Calculated properties

At the r²SCAN+D3(BJ)-ATM level, Pt5PdCu6 (P2/m) shows a volume of 13 Å³/atom.
At the HSE level, AgPbSeF (P4/nmm) shows a volume of 20 Å³/atom.
At the r²SCAN level, Mn2Pd4InBi (C2/m) shows a volume of 17 Å³/atom.
According to GGA-PBEsol, MgHf2C (R3m) has a volume of 18 Å³/atom.
According to PET-MAD-S 1.6 (machine-learned potential), CaPt2Ga2 (P4/nmm) has a volume of 19 Å³/atom.
At the r²SCAN level, In2Ga2BAs5 (I-4m2) shows a volume of 23 Å³/atom.
At the r²SCAN level, SrCu2AsSb (P4/nmm) shows a volume of 21 Å³/atom.
At the SevenNet-l3i5 (machine-learned potential) level, Ga3AlPSb3 (P3m1) shows a volume of 27 Å³/atom.
According to GGA-PBEsol, Cd2Zn2S3Se (R3m) has a volume of 23 Å³/atom.
According to r²SCAN, Ba4Cd2AsP3 (Cm) has a volume of 31 Å³/atom.
At the r²SCAN level, ZrSc2Pt3Zn3 (Amm2) shows a volume of 17 Å³/atom.
At the PET-OMAD-S (machine-learned potential) level, HgGe2S2 (R-3m) shows a volume of 23 Å³/atom.
At the GGA-PBEsol level, YGa3Al2 (P-3m1) shows a volume of 18 Å³/atom.
At the HSE level, tetragonal perovskite cesium strontium chloride shows a volume of 36 Å³/atom.
According to PET-OMat-S (machine-learned potential), CdHg3S2SeTe (Amm2) has a volume of 30 Å³/atom.
According to GGA-PBEsol, Pb2AuI7 (P-1) has a volume of 38 Å³/atom.
At the SevenNet-0 (machine-learned potential) level, Sc4P2SbAsO16 (Immm) shows a volume of 11 Å³/atom.
At the GGA-PBEsol level, tetraberyllium boride (P4/nmm) shows a volume of 8 Å³/atom. Measurements on it find a volume of 8.00 Å³/atom (diffraction).
According to vdW-DF2, HfTa2WC4 (Cm) has a volume of 12 Å³/atom.
At the GGA-PBEsol level, Ta3NbC4 (Pm-3m) shows a volume of 11 Å³/atom.
According to r²SCAN+rVV10, PtNi3Si4 (P2_1/m) has a volume of 13 Å³/atom.
At the DFT-LDA level, Ba3Ag2Sn2 (C2/m) shows a volume of 33 Å³/atom.
According to GGA-PBEsol, Ba3Au (Cmcm) has a volume of 45 Å³/atom.
According to vdW-DF3-opt2, Ba2CN2Br2 (C2/m) has a volume of 26 Å³/atom.